With DFT (r2SCAN), we obtain for MgV8O9 [C2/m] a maximum local magnetic moment of 2.09 μB, a magnetization of 0.00 T and a lowest energy among non-FM spin configurations, referenced to FM of -413.7 meV per magnetic atom.
Calculations on Ag2Hg3S4 [P-1] with hybrid DFT (HSE06) yield a theoretical E_g^dir of 1.37 eV.
With DFT (r2SCAN), we obtain for CsMnTe2 [I-4m2] a theoretical bandgap energy of 0.0 eV.
Calculations on Eu2SiO4 [C2/m] with DFT (r2SCAN) yield a bulk modulus B of 105 GPa.
With PBE0, we obtain for SrGe(BO3)2 [P21/c] a theoretical E_g^dir of 7.19 eV and a mass density of 4.26 g/cc.
With r2SCAN+U fit to orders, we obtain for MnSc2CrO7 [C2/m] (transition: Curie) a mean-field Curie temperature from energy mapping of 198 K, a Curie–Weiss temperature Θ_CW from exchange parameters fitted to magnetic orderings of 168 K, a spin-wave bandwidth (total-energy mapping method) of 89 meV and a spin-wave stiffness D from energy mapping of 78 meV Å².
With DFT (r2SCAN), we obtain for lithium cobalt oxide [C2/m] a net spin moment of 0.0 μB/atom.
With DFT (r2SCAN), we obtain for Sr2Ni3Se2 [R-3m] a mass density of 5.73 g/cc, a cohesive energy of 3.98 eV per atom and a N(E_F) of 0.24 per eV per atom.
With DFT (r2SCAN), we obtain for MoGeSi [I4mm] an atomic volume of 14 Å³ per atom.
With r2SCAN+rVV10, we obtain for Be2GaAsTe2 [P3m1] a formation energy of -0.4 eV per atom.
With r2SCAN0, we obtain for Li2MgF4 [P4122] a theoretical E_g^dir of 11.57 eV, a mass density of 2.77 g/cc and an energy above the convex hull of competing phases of 18 meV atom⁻¹.
With DFT (PBE), we obtain for sodium gadolinium fluoride [P3] a maximum local magnetic moment of 6.85 μB, a magnetization of 0.35 T and a lowest energy among non-FM spin configurations, referenced to FM of 0.0 meV per magnetic atom.
With DFT (r2SCAN), we obtain for Na3Fe2O4 [C2/c] a maximum local magnetic moment of 3.35 μB, a magnetization of 0.00 T and a lowest energy among non-FM spin configurations, referenced to FM of -160.8 meV per magnetic atom.
Calculations on scandium oxide [R-3c] with r2SCAN+U yield a net spin moment of 0.0 μB/atom.
Calculations on germanium disulfide [I-42d] with DFT (r2SCAN) yield a theoretical E_g^dir of 3.14 eV.
Calculations on La5PbBi2 [Ama2] with DFT (r2SCAN) yield a net spin moment of 0.3 μB/atom.
Calculations on ordered InSb0.25P0.75 [P-4m2] with DFT (r2SCAN) yield a mass density of 5.01 g/cc, an energy above the convex hull of competing phases of 33 meV atom⁻¹ and a cohesive energy of 3.10 eV per atom.
Calculations on Ba2La3As4 [P63/mcm] with DFT (r2SCAN) yield a mass density of 5.77 g/cc, a cohesive energy of 4.47 eV per atom and a N(E_F) of 0.928 per eV per atom.
Experimentally, BiOBr (P4/nmm) has a formation enthalpy of -297 kJ/mol. With r2SCAN+rVV10, we obtain for tetragonal BiOBr [P4/nmm] a formation energy of -1.3 eV per atom.
With r2SCAN+rVV10, we obtain for Hf2Nb2S5 [P3m1] a mass density of 7.46 g/cc, an energy above the convex hull of competing phases of 70 meV atom⁻¹, a cohesive energy of 6.16 eV per atom and a N(E_F) of 0.24 per eV per atom.
Calculations on TlSrF3 [P21/m] with DFT (r2SCAN) yield a mass density of 5.56 g/cc and a cohesive energy of 4.54 eV per atom.
Calculations on SrPdO2 [P4/mmm] with hybrid DFT (HSE06) yield an atomic volume of 14 Å³ per atom.
Calculations on double perovskite La2CoTiO6 with r2SCAN+U yield a net spin moment of 0.0 μB/atom.
With r2SCAN+rVV10, we obtain for K2Al2As2O7 [P-3m1] a bulk modulus B of 63 GPa.
With DFT (r2SCAN), we obtain for ScNbOs2 [Fm-3m] a formation energy of -0.5 eV per atom.
Calculations on Li2MnGeO4 [Pmn21] with r2SCAN+rVV10 yield a mass density of 3.90 g/cc, an energy above the convex hull of competing phases of 5 meV atom⁻¹ and a cohesive energy of 4.90 eV per atom.
Calculations on LiAuI2 [I-42d] with DFT (PBE) yield an atomic volume of 34 Å³ per atom.
Calculations on LiFeS2 [P1] (transition: Curie) with r2SCAN fit to orders yield a Curie–Weiss temperature Θ_CW from exchange parameters fitted to magnetic orderings of -2150 K.
Calculations on Na2LiPd3 [P63/mmc] with DFT (r2SCAN) yield a mass density of 5.91 g/cc, an energy above the convex hull of competing phases of -22 meV atom⁻¹, a cohesive energy of 2.92 eV per atom and a N(E_F) of 0.25 per eV per atom.
Experimentally, BaYCo2O5 (Pmma) has a volume of 12.52 Å³/atom (diffraction). Calculations on BaYCo2O5 [Pmma] with DFT (r2SCAN) yield an atomic volume of 13 Å³ per atom.
With hybrid DFT (HSE06), we obtain for NaAlSiO4 [I-4] a theoretical bandgap energy of 6.8 eV.
When ZnGa2Se4 (I-4) is measured, the band gap is 2.47 eV (powder, 295 K, diffuse reflectance). With hybrid DFT (HSE06), we obtain for defect chalcopyrite ZnGa2Se4 [I-4] a theoretical E_g^dir of 2.58 eV.